## Au$_{2}$ZrAl in #225
DFT (r2SCAN) results
density: 11.78 g/cm³
energy above competing phases: 39 meV/atom
cohesive energy: 4.61 eV/atom
states at Fermi level: 0.30 per eV per atom

## SmPtSi in #109
DFT (r2SCAN) results
shear modulus: 44 GPa
Young's modulus: 119 GPa

## calcite-type ScBO3 in R-3c
DFT (r2SCAN) results
formation energy: -3.3 eV/atom

## Cs2AgLuBr6 in Fm-3m
r2SCAN+rVV10 results
net magnetic moment: 0.0 μB/atom

## Tl₂HgSnTe₄ in I-42m
r2SCAN, of the electrons alone results
birefringence: 0.295
refractive index: 3.706

## Cs2LiLuI6 in Fm-3m
DFT (r2SCAN) results
bulk modulus: 16 GPa

## A15 trichromium silicide
DFT-PBEsol results
volume: 11 Å³/atom
experiment: volume 11.81 Å³/atom (diffraction)

## cubic titanium trialuminide
PBEsol, fully quasi-harmonic results
mean linear thermal expansion at 300 K in the full quasi-harmonic approximation by PBEsol: 12.7 10⁻⁶/K
experiment: TiAl3 (I4/mmm): linear thermal expansion coefficient 13.5 10⁻⁶/K